Calculated properties

Compound & Symmetry & System & observed & Method & Remark & CBM effective mass [m₀] \\
\hline
tetragonal Sr4PBiS & I4mm, No. 107 & - & - & r²SCAN & - & 0.14 \\
Ga4BP5 & R3m & at 3 GPa & - & HSE06 & - & 0.26 \\
orthorhombic AuLaO3 & Ama2, No. 40 & - & - & optB88-vdW & doubtful & 2.90 \\
orthorhombic LiK2P & Cmcm, No. 63 & - & - & GGA-PBEsol & - & 0.19 \\
tetragonal WTiNa2N4 & I-4, No. 82 & - & - & GGA-PBEsol & doubtful & 0.85 \\
rhombohedral Ge2S3H2 & R-3, No. 148 & -1.5% biaxial strain in the (0001) plane & - & rev-vdW-DF2 & - & 0.69 \\
rhombohedral AgCl & R3m, No. 160 & - & AgCl (Fm-3m): electron mass = 0.431 m_e (polaron mass, low temperature, cyclotron resonance) & r²SCAN & - & 0.32 \\
tetragonal ZrCs2ClBr5 & I4mm, No. 107 & - & - & vdW-DF-cx & doubtful & 1.44 \\
Ga3Al5P7As & R3m & - & - & GGA-PBEsol & - & 0.35 \\
rhombohedral BeK4AsP & R3m, No. 160 & - & - & rSCAN & - & 0.30 \\
GaSc3N4 & C2/m & - & - & r²SCAN & - & 0.36 \\
triclinic C4H6N4O3S2 & P-1, No. 2 & - & - & rVV10 & - & 2.69 \\
Pb2ZnS2Se & Cmc21 & -1.5% biaxial strain in the (001) plane & - & WC & - & 0.37 \\
orthorhombic Zn4SSe2Te & Pmm2, No. 25 & at 2 GPa & - & r²SCAN & - & 0.14 \\
monoclinic Na6AsPS8 & Pm, No. 6 & -2% uniaxial strain along [001] & - & SG4 & doubtful & 2.39 \\
C16H8F6O6S2 & P-1 & - & - & HSE06+D3 & doubtful & 3.12 \\
beta-SnS & Cmcm, No. 63 & -1% biaxial strain in the (010) plane & unstrained SnS (orthorhombic, Pnma): electron mass = 0.45 m_e (density-of-states) & r²SCAN & doubtful: the gap is so narrow that the bands may be inverted & 0.25 \\
trigonal Bi2GeN2O2 & P-3m1, No. 164 & - & - & GGA-PBEsol & - & 0.41 \\
orthorhombic MgCa2Se3 & Immm, No. 71 & - & - & WC & doubtful & 0.40 \\
tetragonal InAlNi2Ta2 & P-4m2, No. 115 & - & - & r²SCAN+rVV10 & doubtful & 0.27 \\
trigonal Zn2MgF6 & P-31m, No. 162 & - & - & LDA & - & 0.46 \\
rhombohedral SnGe3Si6 & R3m, No. 160 & - & - & r²SCAN & doubtful: the gap is so narrow that the bands may be inverted & 0.28 \\
hexagonal SrSi4O9 & P-6c2, No. 188 & - & - & LAK & - & 0.53 \\
tetragonal NbTlLi2O4 & I-42m, No. 121 & - & - & GGA-PBEsol & - & 0.58 \\
trigonal Bi4As2Se3 & P-3m1, No. 164 & - & - & GAM & - & 0.11 \\
monoclinic Si & C2/m, No. 12 & - & Si (Fd-3m): electron mass = 0.26 mₑ (a conductivity mass) & HSE06 & - & 0.30 \\
PbAg2GeO4 & I222 & - & - & mTASK & - & 0.71 \\
Mg4SiGe3P2As6 & P1 & -0.75% uniaxial strain along [001] & - & r²SCAN & doubtful & 0.69 \\
rhombohedral ZnPbTe2 & R3m, No. 160 & +2% biaxial strain in the (0001) plane & - & LDA & - & 0.27 \\
CuHS & Aem2 & - & - & LDA & - & 0.22 \\
monoclinic ZrHfSi2O8 & Pm, No. 6 & - & - & MS2 & doubtful & 1.90 \\
rutile SnO2 & - & - & electron mass = 0.3 m_e (density-of-states) & r²SCAN & - & 0.21 \\